With LDA (VWN), we obtain for K2SnCl6 (space group Fm-3m) (at 1 GPa) a calculated bandgap of 2.07 eV.
Calculations on CuPt-ordered GaInP$_2$ with HSE06@PBE yield a calculated bandgap of 1.45 eV. In the lab, it shows a band gap of 1.85 eV (CuPt-ordered, 298 K, ordered alloy, smallest gap observed).
Calculations on hexagonal-diamond Ge (+0.8% uniaxial deformation along [11$\bar{2}$0]) with GFN1-xTB (tight binding) yield a calculated bandgap of 0.00 eV.
Calculations on a 2D sheet of WMoS$_4$ (in-plane uniaxial ε = +1.5%, ⊥ shortest lattice translation) with HSEsol yield a calculated bandgap of 2.17 eV.
With HSE06, we obtain for trigonal MoHf$_3$S$_8$ (space group P$\bar{3}$m1) a calculated bandgap of 0.00 eV.
With LDA+SOC, we obtain for TiSnTe4 (space group P3m1) a calculated bandgap of 0.00 eV.
Calculations on GeSi5 (space group I-4m2) (at 1 GPa) with PBEsol+SOC yield a calculated bandgap of 0.38 eV.
Calculations on KNbO3 (space group Amm2) with HSE06@PBE yield a calculated bandgap of 4.02 eV.
With r2SCAN, we obtain for 51R-SiC (space group R3m) a calculated bandgap of 2.37 eV. Measurements on SiC (4H, P63mc) find a band gap of 3.23 eV (approximate).
With HSEsol, we obtain for rutile (TiO$_2$) (-1% equibiaxial strain in (001)) a calculated bandgap of 3.29 eV. Experimentally, unstrained TiO2 (rutile, P42/mnm) has a band gap of 3.0 eV (bulk).
With HSE06@PBE, we obtain for orthorhombic ZrO$_2$ (space group Pca2$_1$) (+1.5% uniaxial deformation along [010]) a calculated bandgap of 5.77 eV. Experiment gives unstrained ZrO2 (phase not stated) a band gap of 5.8 eV.
With PBEsol, we obtain for matlockite-type BaFBr (space group P4/nmm) a calculated bandgap of 4.66 eV. Measurements on it find a band gap of 8.3 eV (excitation spectrum threshold).